BiO2 (C2/c, No. 15), no spin | HSE06 | theoretical direct gap Eg^dir: 2.35 eV | calculated density: 8.95 g/cm³; vs lab value: BiO2 (C2/c): optical gap = 2.0 eV (at an unstated temperature)
Au2CdGeTe2S2 (C2, No. 5) | HSE06 | theoretical direct gap Eg^dir: 2.08 eV
Ga2SrB2O7 (Cmcm, No. 63) | HSE06 | theoretical direct gap Eg^dir: 6.07 eV | theoretical band gap in the presence of spin-orbit coupling: 5.99 eV
BaSb2O6 (P-31m, No. 162) | HSE06 | theoretical direct gap Eg^dir: 4.94 eV